Compound	Space group	Case	Functional	Remark	Result	experiment
YScSi2O7	C2/m, No. 12	ordered C2 structure with 67% unlike-atom pairs	PBEsol	-	calculated energy gap 4.7 eV	-
Hf2ZrS2Se4	Cm, No. 8	-	r²SCAN+D3(BJ)	-	formation energy from the elements -1.7 eV/atom	-
LiCuO2	C2/m, No. 12	P = 10 GPa	optB88-vdW	-	V/N 9 Å^3/atom	-
MgZnGeSe4	C2/m, No. 12	-	PBE	-	formation energy from the elements -0.5 eV/atom	-
In5GaAlN7	R3m, No. 160	+2.4% biaxial strain in (0001), no Poisson relaxation	r2SCAN	doubtful: the gap is so narrow that the bands may be crossed or inverted	calculated energy gap 0.1 eV	-
InGa3Al2N6	Cm, No. 8	-1% equibiaxial strain in (001)	HSE06@PBE	-	calculated energy gap 2.9 eV	-
Ga8P3As2Sb3	Pm	-	PBE	-	shortest Sb–neighbor distance in the first coordination shell 2.600 angstrom; first-shell Sb bond distance (max.) 2.676 angstrom	-
ScAlNb2O8	C222, No. 21	+3.6% equibiaxial strain in (010)	PET-OMat-S (machine-learned potential)	-	E_strained − E_unstrained 28.28 meV per atom; average of the two in-plane principal stresses (tension taken as positive) 9.656 GPa	-
SiGe	P-6m2	-1.5% biaxial strain in the (10-10) plane	Tersoff (force field)	without LO-TO splitting	ω_max(Γ) 522 cm-1	Si0.5Ge0.5 (diamond-type random alloy, Fd-3m): highest zone-centre phonon = 490 cm⁻¹ (film, 300 K, Raman scattering)
GaBP2	P3m1, No. 156	-	rSCAN	-	calculated energy gap 0.5 eV	-
Au2In6Sn	P-3m1, No. 164	ordered P3m1 structure with 17% unlike-atom pairs	LAK	doubtful: it includes the strain energy of another functional's geometry	energy per atom referenced to the P-3m1-ordered phase with 33% unlike pairs -3.504 meV per atom	-
Nb2Ti3N5	I4/mmm, No. 139	ε = +3% along [100], all other strain components zero	rSCAN	-	density of states within about 0.2 eV of the Fermi energy 0.466 states/eV per atom	-